[DFT (r2SCAN)] monoclinic SrLaMgTaO6 in Pc, #7, (111) surface plane: surface energy γ = 1.39 J/m²
[r2SCAN+rVV10, without spin-orbit coupling, at 300 K] orthorhombic CdSbSe2Cl in Pnma, #62: DOS effective mass of electrons mde = 0.66 mₑ, hole density-of-states effective mass = 4.78 mₑ
[AMSET without the carriers' screening of phonons (r2SCAN's bands fitted to HSE06's, with spin-orbit coupling)] L-Mg2NF: ratio of POP to total scattering rate for holes in the pristine crystal at T = 900 K = 98 %, AMSET peak σS² along the most favorable axis divided by σS² along the least favorable axis at equal p-type doping and 900 K = 4.8, peak thermoelectric power factor (PF) for holes along the most favorable axis calculated with AMSET at 900 K = 8.6 μW/(cm K²), electrical conductivity σ computed with AMSET for 10¹⁹ cm⁻³ hole doping at 900 K = 1 S/cm, AMSET-calculated mobility at 900 K for a hole concentration of 10¹⁹ cm⁻³ = 1 cm²/Vs
[r2SCAN+rVV10] Ga2Ge2O7 in C2/c: K0 = 105 GPa
[HSEsol] trigonal PbLa2Br2 in P-3m1, #164: calculated Eg = 0.47 eV
[DFT (r2SCAN)] orthorhombic NaHo4S5 in Immm, #71: ΔEf = -2.22 eV/atom
[DFT (r2SCAN)] tetragonal TlYSe4 in P4/nbm, #125: average volume per atom = 27.1 A^3/atom
[hybrid DFT (HSE06)] monoclinic CsGaS3 in P21/c, #14: calculated min. direct gap = 3.67 eV, calculated band gap in the presence of spin-orbit coupling = 3.64 eV [experiment: band gap = 2.78 eV (powder, optical absorption edge), optical gap = 2.78 eV (at an unstated temperature, by diffuse reflectance spectroscopy, on a powder)]